Compound & Space group & Case & Functional & Remark & Result & measured \\
\hline
Cu$_{7}$AgO$_{4}$ & C2/m & - & DFT (r2SCAN) & - & mean distance from Cu to its 2 nearest neighbours 1.851 Å; mean distance from Ag to its 2 nearest neighbours 2.161 Å & - \\
Rb$_{2}$AgF$_{3}$ & Immm & - & DFT (r2SCAN) & - & lowest optical phonon at the zone centre (negative if imaginary) -59.57 cm⁻¹; mean electronic relative permittivity 2.405; long-wavelength refractive index (mean over directions) 1.551 & - \\
PbCu$_{2}$O$_{2}$ & I4$_{1}$/amd & - & DFT (PBEsol) & - & volume 14.7 Å³ per atom & PbCu2O2 (C2/c): volume = 15.08 Å³/atom (diffraction) \\
SrMgTi2SnO8 & Cm & - & HSE06+BSE & - & binding energy of the lowest direct exciton 1.316 eV; energy of the lowest bright exciton 3.612 eV; refractive index at 589 nm with excitons 2.107 & - \\
Ca$_{3}$PbF$_{8}$ & Pm$\bar{3}$m & under biaxial strain of +0.8% in the (001) plane & DFT (r2SCAN) & - & density 4.561 g/cm³; mean distance to the nearest neighbour 2.400 Å; shortest distance from F to its first shell of neighbours 2.390 Å; longest distance from F to its first shell of neighbours 2.908 Å; strain normal to the (001) plane -0.544 % & - \\
SrPtGe$_{3}$ & I4mm & +1.2% strain applied along the [001] axis & hybrid DFT (HSE06) & - & volume 20.6 Å³ per atom & - \\
ZrAuGa & F$\bar{4}$3m & - & PET-OMAD-S (machine-learned potential) & - & volume 20.1 Å³ per atom & - \\
NiB4 & R-3m & - & hybrid DFT (HSE06) & - & elastic constant C33 550.5 GPa; elastic constant C44 227.6 GPa; Poisson's ratio (Hill average) 0.223; longitudinal speed of sound in a polycrystal 10.34 km/s; transverse speed of sound in a polycrystal 6.176 km/s; elastic Debye temperature 1054 K & - \\
CaYZn4 & Immm & - & DFT (PBEsol) & - & density of states within about 0.2 eV of the Fermi level 0.581 states/eV per atom; shear modulus (Hill average) 35.83 GPa; Young's modulus (Hill average) 90.05 GPa; Poisson's ratio (Hill average) 0.257; longitudinal speed of sound in a polycrystal 4.491 km/s; transverse speed of sound in a polycrystal 2.570 km/s & - \\
Ba$_{8}$CuAu$_{3}$ & C2/m & - & DFT (PBEsol) & - & volume 38.7 Å³ per atom & - \\
Hf$_{2}$VC$_{2}$ & R$\bar{3}$m & - & DFT (PBEsol) & - & lowest optical phonon at the zone centre (negative if imaginary) 90.28 cm⁻¹ & - \\
TlSrFCl$_{2}$ & P2$_{1}$/m & - & r2SCAN+rVV10 & - & volume 27.2 Å³ per atom & - \\
In$_{4}$BrCl$_{3}$ & Cm & - & hybrid DFT (HSE06) & - & hole mass (harmonic mean over directions) 0.448 m_e; highest zone-centre vibration of the computed cell 132.7 cm⁻¹; energy of mixing from InCl and InBr in the Cmcm structure 3.448 meV/atom & - \\
NiSn2Pb2 & Immm & - & DFT (r2SCAN) & - & density 9.157 g/cm³; mean distance to the nearest neighbour 2.744 Å; mean distance from Sn to its 8 nearest neighbours 3.027 Å; mean distance from Pb to its 8 nearest neighbours 3.142 Å & - \\
CaPt$_{2}$BP & I4mm & same cell size and shape as CaCo$_{2}$BP & r2SCAN+rVV10 & - & density of states within about 0.2 eV of the Fermi level 0.289 states/eV per atom & - \\
BeZn$_{3}$Te$_{4}$ & P$\bar{4}$m2 & - & DFT (r2SCAN) & - & lattice constant a 4.237 Å; lattice constant c 12.05 Å; density 5.492 g/cm³; mean distance to the nearest neighbour 2.583 Å & - \\
ScZnGa$_{5}$ & P4/mmm & - & hybrid DFT (HSE06) & - & lowest optical phonon at the zone centre (negative if imaginary) 55.31 cm⁻¹ & - \\
Sc4Te3 & R-3m & - & rVV10 & - & bulk modulus 58 GPa & - \\
CuSe$_{2}$ & P6$_{3}$/mmc & - & hybrid DFT (HSE06) & - & density of states within about 0.2 eV of the Fermi level 0.352 states/eV per atom & - \\
Al$_{2}$PSb & R3m & under biaxial strain of -1.2% in the (0001) plane & PET-OMat-S (machine-learned potential) & - & energy relative to the unstrained cell 2.718 meV/atom; mean in-plane stress, positive in tension -1.461 GPa & - \\
TiMoSi & Fmmm & same cell size and shape as ZrMoSi & DFT (r2SCAN) & - & calculated band gap 0.00 eV & - \\
AuCu$_{2}$Al & Pmmm & - & DFT (PBEsol) & - & Poisson's ratio (Hill average) 0.411; longitudinal speed of sound in a polycrystal 4.191 km/s; transverse speed of sound in a polycrystal 1.628 km/s; elastic Debye temperature 230.5 K & - \\
ScNb$_{2}$Si & P4/mmm & - & DFT (r2SCAN) & - & lowest optical phonon at the zone centre (negative if imaginary) 134.7 cm⁻¹ & - \\
VCo$_{2}$Zn & Fm$\bar{3}$m & - & PET-OMat-S (machine-learned potential) & - & volume 11.7 Å³ per atom & - \\
AlPbTe3 & P-31m & - & r2SCAN+rVV10 & - & density 6.499 g/cm³; mean distance to the nearest neighbour 2.832 Å; lattice constant a 7.410 Å; lattice constant c 6.630 Å; mean distance from the Pb site to its 4 nearest neighbours 3.054 Å & - \\
Se3S & P1 & - & DFT (LDA) & doubtful: it relaxed to a cell whose proportions differ from the given one's by over 8% & volume 24.8 Å³ per atom & - \\
Nb4Ir & I4/m & - & DFT (PBEsol) & - & density of states within about 0.2 eV of the Fermi level 0.636 states/eV per atom; shear modulus (Hill average) 81.50 GPa; Young's modulus (Hill average) 217.7 GPa; elastic constant C11 337.7 GPa; elastic constant C12 161.0 GPa; elastic constant C13 166.6 GPa & - \\
Pt$_{3}$TeS$_{3}$Se$_{2}$ & P3m1 & - & r2SCAN+D3(BJ) & without LO-TO splitting & highest zone-center phonon 312 cm⁻¹ & - \\
Ti$_{2}$GaAl$_{3}$ & Cmmm & - & DFT (PBEsol) & - & phonon-limited resistivity at 300 K 18.1 μΩ cm & - \\
La$_{2}$TeS & R3m & same cell size and shape as Y$_{2}$TeS & DFT (PBEsol) & - & calculated band gap 0.00 eV & - \\
Cu2Al2SeS3 & C2 & - & r2SCAN+SOC & - & volume 19.1 Å³ per atom & - \\
Cs$_{2}$PoI$_{6}$ & I4/m & under biaxial strain of +1.5% in the (001) plane & BLYP+D3 & doubtful & energy relative to the unstrained cell 1.635 meV/atom; mean in-plane stress, positive in tension 0.333 GPa & - \\